Calculated properties

Calculations on Ag3Li2Lu (P-3m1) with r2SCAN yield a formation energy per atom of -0.16 eV/atom.
Calculations on Al2ZnY3 (P-3m1) with LDA (remark: doubtful: it includes the strain energy of another functional's geometry) yield a formation energy per atom of -0.41 eV/atom.
Calculations on Al3Ag4 (C2/m) with r2SCAN yield a formation energy per atom of -0.03 eV/atom.
With r²SCAN+SOC, we obtain for BaSrGe3 (Cmcm) (remark: doubtful: it includes the strain energy of another functional's geometry) a formation energy per atom of -0.62 eV/atom.
With r2SCAN, we obtain for Zn2Cd3S3Te2 (I-4m2) a formation energy per atom of -0.70 eV/atom.
With r2SCAN, we obtain for Al3Ga2BAs6 (Cm) a formation energy per atom of -0.38 eV/atom.
Calculations on Pd8SbP2 (C2/m) with LDA (remark: doubtful: it includes the strain energy of another functional's geometry) yield a formation energy per atom of -0.46 eV/atom.
With rev-vdW-DF2, we obtain for 1T-tantalum(IV) sulfide (P-3m1) a formation energy per atom of -1.19 eV/atom. In experiments on TaS2 (P63/mmc), the formation enthalpy is -354 kJ/mol, or -1.223 eV/atom (powder, Kubaschewski's thermochemical tables).
Calculations on Pt3SnS4Se4 (P-3m1) with r²SCAN+D3(BJ) yield a formation energy per atom of -0.45 eV/atom.
Calculations on K3Cs3H4F2 (C2) with HSE06 yield a formation energy per atom of -1.03 eV/atom.
Calculations on Cu8AuNi2 (C2/m) with HSE06 (remark: doubtful: it includes the strain energy of another functional's geometry) yield a formation energy per atom of 0.04 eV/atom.
Calculations on ZnTiZr4 (Cmmm) with r²SCAN+SOC yield a formation energy per atom of -0.03 eV/atom.
With r2SCAN, we obtain for ZnHgPbS3 (C2) a formation energy per atom of -0.50 eV/atom.
With PET-MAD-S 1.6 (machine-learned potential), we obtain for Rh4Nb4As3P (Pm) a formation energy per atom of -0.76 eV/atom.
Calculations on Zn3Hg2SeS2Te2 (Cm) with PET-OMat-S (machine-learned potential) yield a formation energy per atom of -0.41 eV/atom.
Calculations on Sr2AsCl (R-3m) with HSE06 yield a formation energy per atom of -1.83 eV/atom.
With r²SCAN+D3(BJ)-ATM, we obtain for TiZr3S4Se4 (Cm) (remark: doubtful: it includes the strain energy of another functional's geometry) a formation energy per atom of -1.64 eV/atom.
With HSE06, we obtain for Au4PtPdCa (I-4m2) a formation energy per atom of -0.42 eV/atom.
With HSE06, we obtain for GaAlSrS4 (I222) a formation energy per atom of -1.43 eV/atom.
With PBEsol, we obtain for AlIn3P2As2 (Cmm2) a formation energy per atom of -0.26 eV/atom.
With PET-OMAD-S (machine-learned potential), we obtain for BiCu4Mg (F-43m) a formation energy per atom of -0.04 eV/atom.
With mBEEF, we obtain for Al2GaP3 (C222_1) (remark: doubtful: it includes the strain energy of another functional's geometry) a formation energy per atom of -0.67 eV/atom.
Calculations on YTiCu6 (Pmm2) with r2SCAN yield a formation energy per atom of -0.11 eV/atom.
With LDA, we obtain for hafnium dioxide (Pmn2_1) (remark: doubtful: it includes the strain energy of another functional's geometry) a formation energy per atom of -3.98 eV/atom. In experiments on HfO2 (phase not stated), the formation enthalpy is -266 kcal/mol (298 K).